* SiGe (R-3m), +3% biaxial strain in the (10-10) plane: DFT-LDA computed band gap 0.0 eV [experiment: Si0.5Ge0.5 (alloy, amorphous): optical gap = 1.43 eV (film, hydrogenated a-Si,Ge:H, about 50 at.% Ge, magnetron sputtered, Tauc plot)]
* gamma-gallium selenide (R3m, #160), +2% biaxial strain in the (0001) plane: GW (G₀W₀@PBEsol) computed band gap 1.3 eV [experiment: unstrained GaSe (R3m): band gap = 2.0 eV]
* Na3V6N11 (P4bm, #100): HSEsol computed band gap 1.6 eV
* Sr2TiNbO6 (P4/mmm, #123), +2.4% uniaxial strain along [110]: optB88-vdW computed band gap 0.0 eV
* CdSn5S6 (Pm, #6), +1.5% biaxial strain in the (010) plane, other dimensions held: HSEsol computed band gap 1.0 eV
* γ-copper(I) chloride, +2% uniaxial strain along [001]: GW (G₀W₀@PBE) computed band gap 1.7 eV [experiment: unstrained CuCl (F-43m): band gap = 3.39 eV (2 K)]
* Cs2TlLaCl6 (Fm-3m, #225): DFT (PBE) computed band gap 3.9 eV
* Fe3CoNi8 (P2/m), +2.25% uniaxial strain along [001]: rVV10 computed band gap 0.0 eV